{"compound": "CuF3", "space_group": "P6322", "system": "-3% biaxial strain in the (10-10) plane", "method": "r²SCAN", "lowest optical phonon frequency at Γ (imaginary shown as negative) [cm⁻¹]": 166.0}
{"compound": "ZrTiSe4", "space_group": "P2/m", "system": "+3% biaxial strain in the (100) plane, other dimensions held", "method": "rVV10", "lowest optical phonon frequency at Γ (imaginary shown as negative) [cm⁻¹]": -85.76}
{"compound": "TiMoSSe₃", "space_group": "No. 156", "system": "under biaxial strain of +1.6% in the (0001) plane", "method": "rVV10", "lowest optical phonon frequency at Γ (imaginary shown as negative) [cm⁻¹]": 22.87}
{"compound": "indium(III) phosphide", "system": "under +1.8% shear between [001] and [110]", "method": "HSE06", "lowest optical phonon frequency at Γ (imaginary shown as negative) [cm⁻¹]": 298.4}
{"compound": "Hf-Nb compound HfNb₅", "space_group": "No. 65", "method": "HSE06", "lowest optical phonon frequency at Γ (imaginary shown as negative) [cm⁻¹]": 78.59}
{"compound": "La-Au-Ga compound LaAuGa₆", "space_group": "No. 123", "system": "under biaxial strain of +2% in the (100) plane", "method": "HSE06", "lowest optical phonon frequency at Γ (imaginary shown as negative) [cm⁻¹]": 43.24}
{"compound": "Sc₂AgP₂O", "space_group": "No. 12", "method": "MACE-MPA-0 (machine-learned potential)", "lowest optical phonon frequency at Γ (imaginary shown as negative) [cm⁻¹]": 74.99}
{"compound": "Ga4Al4TeSe7", "space_group": "P3m1", "system": "+2% uniaxial strain along [11-20]", "method": "PET-MAD-S 1.6+D3(BJ) (machine-learned potential)", "lowest optical phonon frequency at Γ (imaginary shown as negative) [cm⁻¹]": 11.93}
{"compound": "indium scandium nitride (In₅ScN₆)", "space_group": "No. 157", "method": "GFN1-xTB (tight binding)", "lowest optical phonon frequency at Γ (imaginary shown as negative) [cm⁻¹]": 72.11}
{"compound": "cesium potassium iodide (CsK₂I₃)", "space_group": "No. 164", "method": "N12", "lowest optical phonon frequency at Γ (imaginary shown as negative) [cm⁻¹]": 37.13}
{"compound": "Cu2Ga2GeO6", "space_group": "C2/m", "system": "at 9 GPa", "method": "PBEsol", "lowest optical phonon frequency at Γ (imaginary shown as negative) [cm⁻¹]": 79.89}
{"compound": "2H-vanadium ditelluride", "method": "LDA", "lowest optical phonon frequency at Γ (imaginary shown as negative) [cm⁻¹]": 26.78}
{"compound": "NbW3", "space_group": "P4/mmm", "method": "MACE-MPA-0 (machine-learned potential)", "lowest optical phonon frequency at Γ (imaginary shown as negative) [cm⁻¹]": 123.7}
{"compound": "AlB₂P₂Sb", "space_group": "No. 156", "method": "PBEsol", "lowest optical phonon frequency at Γ (imaginary shown as negative) [cm⁻¹]": 92.98, "isotropic average of the lattice thermal conductivity tensor at 300 K [W m-1 K-1]": 53.84, "basal-plane (⊥ c) lattice thermal conductivity at T = 300 K [W m-1 K-1]": 61.77, "c-axis phonon thermal conductivity κ_ph at T = 300 K [W m-1 K-1]": 37.98, "mean phonon thermal conductivity κ_ph at 300 K, excluding phonon-isotope scattering [W m-1 K-1]": 55.90}
{"compound": "caesium hexafluorobromate", "space_group": "No. 166", "system": "under biaxial strain of +0.75% in the (11-20) plane", "method": "LDA", "lowest optical phonon frequency at Γ (imaginary shown as negative) [cm⁻¹]": 51.90}
{"compound": "orthorhombic molybdenum monoboride", "system": "under biaxial strain of +2.4% in the (100) plane", "method": "HSEsol", "lowest optical phonon frequency at Γ (imaginary shown as negative) [cm⁻¹]": 192.1}
{"compound": "chalcostibite copper antimony disulfide", "space_group": "No. 62", "method": "PBEsol", "lowest optical phonon frequency at Γ (imaginary shown as negative) [cm⁻¹]": 30.78, "isotropic average of the lattice thermal conductivity tensor at 300 K [W m-1 K-1]": 3.194, "mean phonon thermal conductivity κ_ph at 300 K, excluding phonon-isotope scattering [W m-1 K-1]": 3.206, "experiment": "thermal conductivity = 1.5 W/(m K) (300 K)"}
{"compound": "HfSeTe", "space_group": "No. 164", "method": "HSE06+D3(BJ)", "lowest optical phonon frequency at Γ (imaginary shown as negative) [cm⁻¹]": 27.87}
{"compound": "lanthanum gallium selenide (LaGaSe₂)", "space_group": "No. 4", "method": "r²SCAN", "lowest optical phonon frequency at Γ (imaginary shown as negative) [cm⁻¹]": 58.27}
{"compound": "YPd2Sn", "space_group": "Fm-3m", "system": "at 5 GPa", "method": "HSE06", "lowest optical phonon frequency at Γ (imaginary shown as negative) [cm⁻¹]": 70.04}
{"compound": "Mn-Pt-Sn compound Mn₂PtSn", "space_group": "No. 216", "method": "optPBE-vdW", "remark": "not the ground state", "lowest optical phonon frequency at Γ (imaginary shown as negative) [cm⁻¹]": 118.5}
{"compound": "FeSi-type ruthenium monosilicide", "space_group": "No. 198", "system": "uniaxially strained by +1.5% along [001]", "method": "rVV10", "lowest optical phonon frequency at Γ (imaginary shown as negative) [cm⁻¹]": 154.5}
{"compound": "ZnNi2In", "space_group": "P4/mmm", "method": "PBEsol", "lowest optical phonon frequency at Γ (imaginary shown as negative) [cm⁻¹]": 113.6}
{"compound": "cesium zinc antimonide (CsZnSb)", "space_group": "No. 187", "method": "HSE06", "lowest optical phonon frequency at Γ (imaginary shown as negative) [cm⁻¹]": 53.09}
{"compound": "strontium platinum phosphide (SrPtP₂)", "space_group": "No. 10", "system": "at the lattice parameters of SrPtAs₂", "method": "HSE06", "lowest optical phonon frequency at Γ (imaginary shown as negative) [cm⁻¹]": 76.12}
{"compound": "L10 NbIr", "method": "PET-OMAD-S (machine-learned potential)", "lowest optical phonon frequency at Γ (imaginary shown as negative) [cm⁻¹]": 149.3}
{"compound": "CsO₃Cl", "space_group": "No. 160", "method": "PBEsol", "lowest optical phonon frequency at Γ (imaginary shown as negative) [cm⁻¹]": 71.96}
{"compound": "Pb₆S₅Te", "space_group": "No. 12", "method": "PBEsol", "lowest optical phonon frequency at Γ (imaginary shown as negative) [cm⁻¹]": 13.15}
{"compound": "Ni-Pd-Sn compound Ni₂PdSn", "space_group": "No. 194", "method": "PET-OMat-S (machine-learned potential)", "lowest optical phonon frequency at Γ (imaginary shown as negative) [cm⁻¹]": 70.03}
{"compound": "purple plague (AuAl₂)", "system": "(111) biaxial strain, ε_∥ = -1.5%, ε_⊥ = 0", "method": "r²SCAN", "lowest optical phonon frequency at Γ (imaginary shown as negative) [cm⁻¹]": 242.9}
{"compound": "BaLaNi2P2", "space_group": "P-3m1", "system": "on the lattice of BaLaNi2As2", "method": "HSE06", "lowest optical phonon frequency at Γ (imaginary shown as negative) [cm⁻¹]": 64.40}
{"compound": "Nb-V-W compound NbVW", "space_group": "No. 107", "method": "SevenNet-l3i5 (machine-learned potential)", "lowest optical phonon frequency at Γ (imaginary shown as negative) [cm⁻¹]": 126.6}